Calculated properties

A sheet of In3GaSe4 was studied in HSE06 (remark: doubtful), where its ionization potential (IP) equals 6.4 eV.
Within HSEsol, TiGeO4 (space group Pmn21) is found to have a calculated Eg^dir of 3.252 eV.
an IrRh(110) slab (space group Pmmm) (d_slab = 4.4 Å) was studied in PBE, where its calculated band gap Eg equals 0.0 eV.
Within rev-vdW-DF2, CrPt3Se8 (space group P2/m) is found to have a cell parameter a of 5.109 Å, a unit-cell parameter b of 3.740 Å, a c-axis lattice parameter of 12.90 Å, a mass density of 8.548 g/cm³, a mean distance to the closest neighbouring atom of 2.522 Å and a β (conventional cell) of 90.11 °.
litharge (PbO) was studied in SevenNet-l3i5 (machine-learned potential) (remark: doubtful: it includes the strain energy of another functional's geometry), where its formation enthalpy equals -1.1 eV atom⁻¹. Experimentally, PbO (P4/nmm) has a formation enthalpy of -219.1 kJ/mol (red tetragonal).
Within PBE+D3(BJ), a neutral Se interstitial (Se_i) in t-Se (27-atom supercell) is found to have a largest host-atom relaxation distance of 1.078 Å.
The (0001) surface of Fe2Mn (space group P-3m1) (17.9 Å film) was studied in PBEsol (remark: not the ground state; doubtful), where its E_vac − EF equals 5.1 eV.
A two-dimensional crystal of SnPtS2Se2 (space group P2/m) (number of layers: 3) was studied in r2SCAN+D3(BJ), where its cleaving energy equals 0.4 J m-2.
A substitutional Zn impurity at the Li site (ZnLi) in LiF (space group Fm-3m) (1 in every 27 substituted) was studied in PBE0+D3(BJ), where its calculated maximum bandgap in the neighbourhood of the Fermi energy equals 6.822 eV, its calculated HOMO-LUMO gap equals 2.376 eV, its total spin moment ms of the cell equals 1 μ_B and its maximum local spin moment equals 0.233 μ_B. In the lab, undoped LiF (Fm-3m) shows a band gap of 14.2 eV.
a CsCl-type RuAl(110) slab (d_slab = 10.5 Å) was studied in LDA, where its mean distance to the closest neighbouring atom equals 2.545 Å, its separation of the film's two opposite outermost atomic planes equals 8.344 Å and its minimum interatomic distance equals 2.534 Å.
A sheet of InGaS2 was studied in SevenNet-0 (machine-learned potential), where its mixing energy relative to isostructural GaS and InS sheets equals 10.70 meV per atom.
Within PBE, the neutral Hf vacancy (VHf) in HfMoCN (space group P3m1) (36-atom supercell) is found to have a density of electronic states g(E) within roughly 0.4 eV on either side of the Fermi level of 0.325 states/eV per atom.
Within PBE, Fe3Co2Ni (space group P4/mmm) (remark: without LO-TO splitting) is found to have a highest phonon wavenumber at q = 0 (without LO–TO splitting) of 268 1/cm.
a C54 TiSi2(010) slab (space group Fddd) (d_slab = 6.1 Å) was studied in LDA, where its density of electronic states g(E) within roughly 0.2 eV on either side of the Fermi level equals 0.606 states/eV per atom.
Within PBE+SOC, a (110) film of MgRh (about 11 Å thick, with Au for the outermost Rh) is found to have a calculated band gap Eg of 0.0 eV.
Within PBEsol, Ga2AlAs3 (space group Cc) is found to have a CBM effective mass of 0.06 m₀.
Bi3SbSeTe5 (space group Cm) was studied in PBEsol (remark: without LO-TO splitting), where its highest phonon wavenumber at q = 0 (without LO–TO splitting) equals 154 1/cm.
Within PET-MAD-S 1.6 (machine-learned potential), RuIr (space group R-3m) is found to have an average volume per atom of 14 Å³/atom.
Na2MgMn3O8 (space group R-3m) was studied in PET-OMat-S (machine-learned potential), where its average volume per atom equals 11 Å³/atom.
Within r2SCAN, a neutral S vacancy (next to 1 Hg and 3 Zn) in Hg2Zn2S3Se (space group P3m1) (32-atom cell) is found to have a mean outward relaxation of the nearest neighbours around the defect of -0.149 Å and a largest host-atom relaxation distance of 1.692 Å.
The neutral N vacancy (VN) (site 3 of 3) in Hf4ZrN5 (space group R-3m) (30-atom supercell) was studied in PBE, where its density of electronic states g(E) within roughly 0.4 eV on either side of the Fermi level equals 0.324 states/eV per atom.
Within revTPSS, Ni3Pt5GeSi3 (space group Pm) (remark: doubtful: it includes the strain energy of another functional's geometry) is found to have a mixing enthalpy with respect to Pm Ni8GeSi3 and Pm Pt8GeSi3 of 60.09 meV per atom.
Within PBE0, a half-Heusler ScNiSb(110) slab (d_slab = 10.7 Å) is found to have a calculated Eg^dir of 1.059 eV.
Within PBEsol, a substitutional Se impurity at the Cl site (SeCl) (5-fold site) in alpha-Cs3Sb2Cl9 (space group P321) (1 in every 18 substituted) is found to have a cell parameter a of 7.588 Å, a c-axis lattice parameter of 9.157 Å, a mean distance between the dopant and its 2 nearest neighbours of 2.651 Å and an atomic volume change ΔΩ/Ω0 of -0.399 %.
a tetragonal rutile VO2(100) slab (d_slab = 11.3 Å) was studied in PBEsol, where its mean distance to the closest neighbouring atom equals 1.846 Å, its separation of the film's two opposite outermost atomic planes equals 11.06 Å and its minimum interatomic distance equals 1.742 Å.
an InSn(110) slab (space group P4/mmm) (d_slab = 9.4 Å) was studied in LDA (remark: doubtful: it includes the strain energy of another functional's geometry), where its specific surface energy equals 0.7 J m-2.
Mg5AgAuZn5 (space group Pm) was studied in SCAN (remark: doubtful), where its density of electronic states g(E) within roughly 0.4 eV on either side of the Fermi level equals 0.305 states/eV per atom.
Within PBE, the (11-20) surface of NiZnInSb (space group P3m1) (6.4 Å film) is found to have a specific surface energy of 0.8 J m-2.
Within PBEsol, double perovskite Ba2MgWO6 (space group Fm-3m) is found to have a cell parameter a of 8.072 Å. When Ba2MgWO6 (Fm-3m) is measured, a = 8.098 Å.
A two-dimensional crystal of orthorhombic GeSe (number of layers: 2) was studied in HSE06@PBE, where its ionization potential (IP) equals 4.8 eV. In the lab, GeSe (orthorhombic (GeS-type, Pnma)) shows an ionisation energy of 5.47 eV (photoemission).
spinel MgIn2O4 was studied in PBEsol, where its formation enthalpy equals -2.0 eV atom⁻¹.
Within LDA, InLiO (space group P4/mmm) is found to have a density of electronic states g(E) within roughly 0.4 eV on either side of the Fermi level of 0.158 states/eV per atom.